DFT results

HoB2 (P6/mmm), (0001) biaxial strain, ε = -2%
functional: WC
computed Eg: 0.0 eV

MoSSe (P6_3mc), (0001) biaxial strain, ε = +2.4%
functional: LDA (VWN)
computed Eg: 0.6 eV
measured: MoSSe (Janus 1H monolayer, P3m1): optical gap 1.75 eV (monolayer, 77 K, photoluminescence)